How well do first-principles methods describe CsNi2Se2 (I4/mmm)?

Band gap. Calculations give 0.00 eV with PBE, 0.00 eV with LAK and 0.00 eV with r²SCAN+rVV10. Measurements give 0 eV (metallic, no gap).

Lattice constant c. Calculations give 14.39 Å with PBE. In the lab it is 14.419 Å (powder X-ray diffraction).

Lattice constant a. Calculations give 4.038 Å with PBE. In the lab it is 3.988 Å (powder X-ray diffraction).